DFT-r2SCAN run on wurtzite CdTe (P63mc) finished: lowest optical phonon frequency at Γ (imaginary shown as negative) = 28.45 cm^-1, direction-averaged lattice contribution to the thermal conductivity at 300 K = 5.151 W/m·K, 300 K lattice thermal conductivity (LTC) transverse to the c axis = 5.053 W/m·K, κL along the c axis at 300 K = 5.346 W/m·K, average lattice thermal conductivity of the isotopically pure crystal at 300 K = 5.229 W/m·K [experiment: CdTe (F-43m): thermal conductivity = 7.5 W/(m K) (300 K); CdTe (sphalerite, F-43m): thermal conductivity = 5.85 W/(m K) (300 K)]
SCAN run on TiRhAs (No. 216) finished: calculated Eg^dir = 1.818 eV